Simulation summary

DFT-PBEsol run on Sb2SeTe2, 2D sheet finished: E_vac − E_CBM = 4.4 eV
DFT (r2SCAN) run on WHf2ZrS5Se3 (Pm) finished: average DOS within approximately ±0.4 eV of the Fermi level = 0.294 states/eV per atom
SevenNet-l3i5 (machine-learned potential) run on Pd3Ru2NiSi3 (Pm) finished: ΔH_f = -0.6 eV per atom
DFT-PBEsol run on Sn2CSi5 (Cmm2) finished: ΔH_f = 0.3 eV per atom
SevenNet-0 (machine-learned potential) run on LiAgO (F-43m) finished: relative energy E_rel (reference: R3m structure) = 174.9 meV per atom
rev-vdW-DF2 run on VMoTe4 (P-6m2) finished: magnetization M = 0.1 μB/atom
rev-vdW-DF2 run on TiWTe4 (P-6m2) (remark: doubtful: the k-mesh, or the interpolation on it, may be too coarse) finished: average DOS within approximately ±0.2 eV of the Fermi level = 0.326 states/eV per atom
rVV10 run on Ti3NbO8 (P2/m), -1.5% isotropic strain within the (100) plane (remark: doubtful) finished: average DOS within approximately ±0.4 eV of the Fermi level = 0.310 states/eV per atom
DFT (r2SCAN) run on pseudobrookite-type magnesium dititanate finished: length of lattice vector a = 3.738 Å, b = 9.728 Å, length of lattice vector c = 10.00 Å, mass density = 3.652 g/cm³, mean nearest-neighbour distance = 1.891 Å, distance from oxygen to the closest atom in its first coordination shell = 1.811 Å [measured: a = 3.745, b = 9.749, c = 9.991 Å (powder XRD, on the paper's own axes), density = 3.66 g/cm³]
DFT-PBE run on ordered Ta0.5Nb0.5MoAs2 (Pm), -3.6% isotropic strain within the (001) plane finished: atomic volume = 17 Å^3/atom
DFT-PBEsol run on GeSe, sheet, +3% biaxial strain in its plane finished: E_vac − E_CBM = 3.6 eV
DFT-PBE run on Hg2Bi (Fd-3m) finished: mass density = 12.36 g/cm³, mean nearest-neighbour distance = 3.248 Å, length of lattice vector a = 8.688 Å, mean bond length between the Hg site and its 6 nearest neighbours = 3.071 Å
PET-MAD-S 1.6 (machine-learned potential) run on NaCuI2 (P4/mmm) finished: ΔH_f = -0.8 eV per atom
PET-MAD-S 1.6 (machine-learned potential) run on Cd6S3SeTe2 (P3m1) finished: atomic volume = 29 Å^3/atom
HSE06@PBE run on ordered Mg0.75Zn0.25Te0.875Se0.125 (Imm2) finished: theoretical bandgap energy = 1.1 eV
DFT-PBE run on cadmium iodide, 2D sheet finished: length of lattice vector a = 4.325 Å, mean nearest-neighbour distance = 3.032 Å, thickness d from the bottommost to the topmost atom = 3.438 Å
r2SCAN+rVV10 run on rhombohedral graphite (C) (R-3m), +2% biaxial strain in the (0001) plane, other dimensions held finished: lowest optical-branch frequency at the BZ center (negative for an imaginary mode) = 874.9 1/cm
PBE+D3(BJ) run on InSe (R3m), +1.5% biaxial strain in the (0001) plane finished: relative change in the (0001) interplanar spacing = -1.215 %
PET-OMat-S (machine-learned potential) run on TiCoNi2Si8 (Cmmm) finished: lowest optical-branch frequency at the BZ center (negative for an imaginary mode) = -127.1 1/cm
DFT-PBE run on NiGaAs (F-43m) finished: average DOS within approximately ±0.2 eV of the Fermi level = 0.316 states/eV per atom, average band velocity magnitude at E_F = 6.986 10⁵ m/s, shear modulus (VRH average) = 30.53 GPa, aggregate Young's modulus Y (VRH) = 83.54 GPa, elastic stiffness coefficient c11 = 140.4 GPa, elastic stiffness coefficient c12 = 88.24 GPa
PET-OMat-S (machine-learned potential) run on Al2PSb (R3m) finished: atomic volume = 25 Å^3/atom
DFT (r2SCAN) run on potassium tetrafluorobromate (I4/mcm) (remark: doubtful) finished: length of lattice vector c = 11.06 Å [measured: a = 6.1, c = 11.051 Å (single crystal, 100 K, single-crystal X-ray diffraction)]
MACE-MPA-0 (machine-learned potential) run on STO (Pm-3m), at p = 20 GPa (remark: without LO-TO splitting) finished: maximum zone-center phonon frequency (no LO-TO splitting) = 616 1/cm [measured: SrTiO3 (cubic perovskite, Pm-3m) at ambient pressure: highest zone-centre phonon = 546 cm⁻¹ (earlier experimental reports)]
AM05 run on TaNbC2 (P-6) finished: atomic volume = 12 Å^3/atom